Simulation summary

r²SCAN gives MnIrP in F-43m a maximum atomic magnetic moment μ$_{max}$ of 3.17 Bohr magnetons, a μ_0M_s of 0.00 T, an absolute spin polarisation at the Fermi level of 0.0 % and a min(E$_{non}$-FM) − E$_{FM}$ of -19 meV per magnetic atom.
Measurements on HfV2 (Fd-3m) find a volume of 16.87 Å³/atom (diffraction). PBE gives HfV2 in P63/mmc a cell volume per atom of 16.3 A^3/atom.
r²SCAN+rVV10 gives K$_{2}$MgSc$_{2}$S$_{5}$ in R3m a volumetric mass density of 2.63 g/cm3 and an energy of cohesion of 4.71 eV atom⁻¹.
r²SCAN predicts that YNi2Tl in Pmma has a cell volume per atom of 17.9 A^3/atom.
r²SCAN gives Rb$_{2}$NaFeF$_{6}$ in Fm$\bar{3}$m a maximum atomic magnetic moment μ$_{max}$ of 4.03 Bohr magnetons, a μ_0M_s of 0.00 T and a min(E$_{non}$-FM) − E$_{FM}$ of -1 meV per magnetic atom.
r²SCAN+rVV10 gives RbScSnO$_{4}$ in Pmn2$_{1}$ a volumetric mass density of 4.51 g/cm3 and an energy of cohesion of 5.41 eV atom⁻¹.
r²SCAN gives Mg$_{3}$WO$_{6}$ in R3 a volumetric mass density of 5.58 g/cm3, a formation energy ΔE$_{cp}$ relative to the most competing phases of 20 meV atom⁻¹ and an energy of cohesion of 5.78 eV atom⁻¹.
r²SCAN+rVV10 gives GdTh$_{2}$SbAs$_{2}$ in P6$_{3}$/mmc a volumetric mass density of 8.78 g/cm3, a formation energy ΔE$_{cp}$ relative to the most competing phases of 66 meV atom⁻¹, an energy of cohesion of 5.77 eV atom⁻¹ and a Fermi-level density of states of 0.44 per eV per atom.
Measurements on Al2W3O12 (Pbcn) find a density of 5080 kg/m³, or 5.08 g/cm³. PBE predicts that aluminum tungstate (Al$_{2}$W$_{3}$O$_{12}$) in R32 has a volumetric mass density of 4.94 g/cm3, a formation energy ΔE$_{cp}$ relative to the most competing phases of 53 meV atom⁻¹ and an energy of cohesion of 6.47 eV atom⁻¹.
r²SCAN+U predicts that MnTiO$_{4}$ in P$\bar{4}$2$_{1}$m (element: H) has a H intercalation capacity of 80 mAh/g and a maximum lattice strain upon complete hydrogen intercalation of 8.1 %.
When CuAlCl4 (P-42c) is measured, the optical gap is 4.3 eV (powder, diffuse reflectance edge). HSE06 predicts that cuprous aluminum chloride (CuAlCl$_{4}$) in Pc has a calculated bandgap of 4.68 eV.
r²SCAN+rVV10 predicts that CuMo$_{2}$Cl$_{7}$ in P$\bar{1}$ has a maximum atomic magnetic moment μ$_{max}$ of 1.61 Bohr magnetons and a μ_0M_s of 0.00 T.
r²SCAN+D4 predicts that Y$_{2}$GeI$_{2}$ in R$\bar{3}$m has a formation energy from the elements of -1.45 eV atom⁻¹.
PBE gives Tl$_{3}$FeF$_{6}$ in R$\bar{3}$ a volumetric mass density of 6.69 g/cm3, a formation energy ΔE$_{cp}$ relative to the most competing phases of -29 meV atom⁻¹ and an energy of cohesion of 3.77 eV atom⁻¹.
r²SCAN+rVV10 gives CsHgCl$_{3}$ in C2/c a calculated bandgap of 2.66 eV.
r²SCAN+U predicts that CsKCoO$_{3}$ in Cmcm has a cell volume per atom of 17.4 A^3/atom.
r²SCAN gives K$_{2}$ZnCl$_{2}$F$_{2}$ in I4/mmm a formation energy from the elements of -2.40 eV atom⁻¹.
r²SCAN predicts that Th2NH3 in P-3m1 has a cell volume per atom of 12.4 A^3/atom.
r²SCAN predicts that Heusler ScPd$_{2}$In has a formation energy from the elements of -0.88 eV atom⁻¹.
HSE06 predicts that LiAlSi2O6 in I-4 has a calculated minimum direct band gap of 7.47 eV.
PBE gives LiCrF4 in I41md a cell volume per atom of 10.9 A^3/atom.
HSE06 gives BaCuSb in P6$_{3}$/mmc a calculated bandgap of 0.34 eV.
In experiments on HgTe (F-43m), the band gap is 0 eV (a semimetal, at an unstated temperature). r²SCAN+rVV10 gives HgTe in Pm-3n a calculated bandgap of 0.00 eV.
r²SCAN linear response gives KCoFe$_{3}$O$_{7}$ in P3 an energy width of the spin-wave dispersion from a linear-response (LR) calculation of 264 meV, a Weiss temperature from linear-response exchange parameters of -1503 K and a magnon velocity from linear response of 55.0 km s⁻¹.
r²SCAN+rVV10 gives NiMnSe3 in P21/c a cell volume per atom of 20.4 A^3/atom.
r²SCAN+rVV10 predicts that RbScHf$_{2}$O$_{6}$ in P3m1 has a formation energy from the elements of -3.42 eV atom⁻¹.
r²SCAN+rVV10 gives KZnAuS$_{2}$ in Cmme a net magnetization of 0.00 Bohr magnetons per atom.
r²SCAN gives SrAc$_{2}$Sc$_{2}$O$_{7}$ in I4/mmm a net magnetization of 0.00 Bohr magnetons per atom.
r²SCAN predicts that beryllium carbonate (BeCO$_{3}$) in Ama2 has a volumetric mass density of 2.25 g/cm3, a formation energy ΔE$_{cp}$ relative to the most competing phases of -46 meV atom⁻¹ and an energy of cohesion of 6.04 eV atom⁻¹.
the learned potential PET-MAD (on structures that it relaxed and DFT didn't) predicts that mercury(II) fluoride (HgF$_{2}$) in Fm$\bar{3}$m (ion: F, by: interstitial) has a F interstitial migration barrier (MLIP) of 0.09 eV and an energy barrier for interstitial fluorine migration in three dimensions from a machine-learned interatomic potential of 0.09 eV.
In the lab, La4Sb3 (I-43d) shows a volume of 31.89 Å³/atom (diffraction). PBE gives anti-Th3P4-type La$_{4}$Sb$_{3}$ a cell volume per atom of 32.7 A^3/atom.
r²SCAN gives Ni$_{4}$GaSi in P2$_{1}$/m a net magnetization of 0.00 Bohr magnetons per atom.